First-principles data

| crystal | symmetry | case | expt. | method | remark | result |
|---|---|---|---|---|---|---|
| CoPtSi | F-43m, cubic | - | - | MACE-MPA-0 (machine-learned potential) | - | formation energy -0.5 eV/atom |
| ordered In0.75Ga0.25Te0.5Se0.5 | P3m1, trigonal | -4.5% uniaxial strain along [1-100] | - | r2SCAN+rVV10 | - | average volume per atom 31 A^3/atom |
| TiMg2GeO6 | R3, rhombohedral | at 20 GPa | - | DFT (PBEsol) | - | electron band mass 1.60 m_e |
| GeTiO3 | Pm-3m, cubic | - | - | DFT-LDA | - | average volume per atom 11 A^3/atom |
| Sn2CuAg5 | Pm, monoclinic | +2% uniaxial strain along [010], other dimensions held | - | DFT (PBE) | - | density of electronic states g(E) within roughly 0.4 eV on either side of the Fermi level 0.271 states/eV per atom |
| ordered Ga0.5Sc0.5N | P3m1, trigonal | on the lattice of GaAlN2 | - | DFT-LDA | - | computed Eg 2.9 eV |
| matlockite-type YOCl | - | - | volume = 16.75 Å³/atom (diffraction) | DFT-LDA | - | average volume per atom 16 A^3/atom |
| H2CdO2 | - | 2D sheet, -1% biaxial strain in its plane | - | DFT (PBEsol) | - | ionization energy 4.3 eV |
| ordered W0.5Mo0.5N | P63/mmc, hexagonal | - | - | r2SCAN meta-GGA | - | lowest optical phonon frequency at Γ (imaginary shown as negative) 78.88 cm^-1 |
| ordered Si0.5Ge0.5 | Pmma, orthorhombic | -3% biaxial strain in the (010) plane | - | DFT (PBEsol) | - | average volume per atom 21 A^3/atom |
| Ge2SbAuTe5 | P3m1, trigonal | -1% biaxial strain in the (0001) plane | - | DFT (PBE) | - | strain component in the direction normal to (0001) 1.400 % |
| HfGe | Cmcm, orthorhombic | - | - | DFT (PBEsol) | doubtful: it includes the strain energy of another functional's geometry | formation energy -0.5 eV/atom |
| Sb2SeTe2 | - | 2D sheet, -0.5% biaxial strain in its plane | - | HSE06@PBE | - | computed Eg (direct) 1.272 eV |
| α-quartz SiO2 | P3221, trigonal | -0.75% biaxial strain in the (11-20) plane | - | non-SCC DFTB (tight binding) | - | total energy per atom referenced to zero strain 0.340 meV atom⁻¹; mean in-plane stress (negative in compression) -0.571 GPa |
| NaBrF6 | R-3, rhombohedral | - | - | DFT (PBEsol) | - | lowest optical phonon frequency at Γ (imaginary shown as negative) -67.18 cm^-1 |
| ordered Zr0.5Hf0.5O2 | I-4m2, tetragonal | - | - | r2SCAN+rVV10 | - | second-order elastic constant C33 235.8 GPa; second-order elastic constant C44 19.07 GPa; ν_VRH 0.399; longitudinal acoustic velocity (polycrystalline average) 6.207 km s⁻¹; isotropic aggregate VS 2.550 km s⁻¹; θD from the mean sound velocity 356.2 K |
| MoSeTe | P63mc, hexagonal | - | - | PBE+D3(BJ) | - | lattice parameter along the a axis 3.380 Å; lattice parameter c 13.14 Å; density 7.725 g cm⁻³; average nearest-neighbor distance ⟨dNN⟩ 2.593 Å; distance from molybdenum to the closest atom in its first coordination shell 2.536 Å; maximum first-shell bond length around molybdenum 2.706 Å |
| Ca4PSbO | Cmcm, orthorhombic | Amm2 order with 78% unlike pairs | - | DFT (PBEsol) | - | formation energy -1.7 eV/atom |
| Fe6SnAs | P-6m2 | -3% biaxial strain in the (0001) plane | - | CHGNet 0.3.0 (machine-learned potential) | - | average volume per atom 13 A^3/atom |
| Cd5HgTe6 | Cm, monoclinic | - | - | DFT (PBEsol) | - | computed Eg 0.4 eV |
| Au2AgN | P4/mmm, tetragonal | - | - | HSE06+D3(BJ) | - | computed Eg (direct) 1.102 eV |
| LuCoMnO4 | R3m | - | - | PET-OMat-S (machine-learned potential) | - | second-order elastic constant C44 62.98 GPa |
| Hg6S3Se2Te | P3m1, trigonal | - | - | Stillinger-Weber (force field) | - | Hill-averaged shear modulus GH 18.97 GPa; Hill-averaged Young's modulus 51.15 GPa; second-order elastic constant C11 81.90 GPa; second-order elastic constant C12 43.47 GPa; second-order elastic constant C13 41.61 GPa; second-order elastic constant C33 89.82 GPa |
| In2S3 | R-3m, rhombohedral | -1.5% biaxial strain in the (0001) plane | unstrained In2S3 (beta, I41/amd): highest zone-centre phonon = 368 cm⁻¹ (300 K, Raman) | r2SCAN+rVV10 | without LO-TO splitting | maximum zone-center phonon frequency (no LO-TO splitting) 307 cm^-1 |